Simulation summary

formula; symmetry; system; method; remark; result; lab value
RbAuS2; Cmcm; -; GGA-PBEsol; -; CBM effective mass 0.60 mₑ; -
PdPtSi2; P4mm; -; SOGGA; -; "DOS near EF (about ±0.2 eV) 0.186 states/eV per atom; average Fermi velocity 7.382 10⁵ m/s"; -
Ge2SSe; R3m; -; optPBE-vdW; -; theoretical electronic band gap 0.34 eV; Ge2SSe (alloy, Pnma): band gap = 1.38 eV (polarised absorption and photoreflectance)
InAl5P2As4; P3m1; -; HSE06+BSE; -; median of the optical transition energies 4.439 eV; -
cesium europium telluride (CsEuTe2); P63/mmc; under uniaxial strain of +2.4% in the [0001] direction, other dimensions fixed; v2-sregTM; -; "DOS near EF (about ±0.2 eV) 1.115 states/eV per atom; spin polarisation in the vicinity of the Fermi level 80.12 %; max. atomic spin moment ms 6.286 μB"; -
C6H4INO2; P-1; at 1.5 gigapascals; HSE06+D3; -; V/N 11.4 Å³/atom; -
wurtzite CdO; P63mc; started as wurtzite; r²SCAN; -; theoretical electronic band gap 0.16 eV; CdO (Fm-3m): optical gap = 2.29 eV (polycrystal, direct, Burstein-shifted, electron concentration 0.9 to 1.6e20 cm-3, photocurrent quantum yield spectra)
Nb4B2PtSe; P-6m2; -; LAK; -; DOS near EF (about ±0.2 eV) 0.442 states/eV per atom; -
titanium silicide (Ti7Si4); R-3m; -; GGA-PBEsol; -; V/N 15.2 Å³/atom; -
rubidium silver gold sulfide (RbAg2AuS2); C2/m; C2/m ordering, 33% unlike pairs; MACE-MPA-0 (machine-learned potential); -; "Voigt–Reuss–Hill shear modulus 4.02 GPa; VRH-averaged elastic modulus E 10.94 GPa; maximum zone-centre vibrational frequency of the computational cell 358.1 1/cm; ΔE relative to the C2/m ordered structure (67% unlike pairs) 7.531 meV/atom; ν (Hill average) 0.360; longitudinal sound velocity vl (polycrystalline) 1.918 km/s"; -
rubidium beryllium phosphide (RbBeP); P63/mmc; -; GGA-PBEsol; -; "Voigt–Reuss–Hill shear modulus 34.68 GPa; VRH-averaged elastic modulus E 83.28 GPa; single-crystal elastic constant C11 124.9 GPa; single-crystal elastic constant C12 29.22 GPa; single-crystal elastic constant C13 8.58 GPa"; -
Cu4Hg2SiGeS4Se4; P1; at 4 gigapascals; MACE-MPA-0 (machine-learned potential); -; V/N 20.7 Å³/atom; -
Fe4CoAl5; P4/mmm; -; WC; doubtful; net spin moment 0.01 Bohr magnetons per atom; -
Rb2SnH5F; I4mm; +1.5% uniaxial strain along [100]; HSE06+BSE; -; binding energy of the lowest Q = 0 exciton 0.928 eV; -
K4NaLiB2P4; Cm; at 2 GPa; r²SCAN; -; "orientationally averaged effective hole mass (harmonic average) 1.095 mₑ; median of the optical transition energies 4.682 eV"; -
T′-La2CuO4; I4/mmm; -; r²SCAN; -; V/N 14.3 Å³/atom; La2CuO4 (Cmce): volume = 13.58 Å³/atom (diffraction)
ZrNiGa; P63/mmc; -; HISS+SOC; -; V/N 15.8 Å³/atom; -
Cd2Ge3O8; C2/m; uniaxial strain ε = -2.4% along [100]; GGA-PBEsol; -; CBM effective mass 0.24 mₑ; -
KLiZn3O4; Cm; +1.5% biaxial strain in the (001) plane, other dimensions held; SG4; -; CBM effective mass 0.28 mₑ; -
CCl4; C2/c; at 8 gigapascals; vdW-DF3-opt1; -; V/N 17.3 Å³/atom; -
Li2Sn3SiTe6; C2/m; -; GGA-PBEsol; -; V/N 26.6 Å³/atom; -
stannite Cu2HgSnSe4; -; under biaxial strain of +2% in the (001) plane, other dimensions fixed; PET-OMat-S (machine-learned potential); -; "E(ε) − E(0) 6.916 meV/atom; mean in-plane stress σ∥ (positive = tensile) 2.074 GPa"; -
C6H22Br4N2Sn; P-1; at 4 gigapascals; r2SCAN+D3(BJ); -; "a 6.256 Å; b-axis lattice constant 7.303 Å; c-axis length 7.690 Å; mass density 2.809 g/cm³; avg. NN distance rNN 1.236 Å; minimum first-shell distance around N 1.031 Å"; -
lead cadmium tin selenide (Pb2CdSnSe4); P3m1; -; DFT-LDA; doubtful: it includes the strain energy of another functional's geometry; formation energy -0.27 eV per atom; -
intermetallic Ru2PtPdNi4; Pmm2; -; r²SCAN; -; DOS near EF (about ±0.2 eV) 1.645 states/eV per atom; -
intermetallic MgCoIrSn; F-43m; +3% (110) biaxial strain; revTPSS; -; theoretical electronic band gap 0.00 eV; -
zinc tungsten selenide (ZnWSe4); P2/c; -; AM05; -; formation energy -0.14 eV per atom; -
intermetallic Nb2MnPd9; P4/mmm; -; PET-OMat-S (machine-learned potential); -; "Voigt–Reuss–Hill shear modulus 76.48 GPa; VRH-averaged elastic modulus E 199.5 GPa; single-crystal elastic constant C11 250.3 GPa; single-crystal elastic constant C12 133.7 GPa; single-crystal elastic constant C13 132.1 GPa; single-crystal elastic constant C33 232.5 GPa"; -
Ca2ScAgTe4; P2/m; -; MS2; -; theoretical minimum direct energy gap 0.779 eV; -
Ag3PrBi2; P-3m1; -; MACE-MPA-0 (machine-learned potential); -; "single-crystal elastic constant C11 88.03 GPa; single-crystal elastic constant C12 50.39 GPa; single-crystal elastic constant C13 38.65 GPa; single-crystal elastic constant C33 79.40 GPa; single-crystal elastic constant C44 4.37 GPa"; -
LiP2VS6; P2/c; -; r2SCAN+D3(BJ); not the ground state; "mass density 2.666 g/cm³; avg. NN distance rNN 2.111 Å; a 6.663 Å; b-axis lattice constant 10.42 Å; c-axis length 5.829 Å; β (conventional cell) 106.1 °"; -
NaAlS2; P-3m1; -; mTASK; -; CBM effective mass 0.44 mₑ; -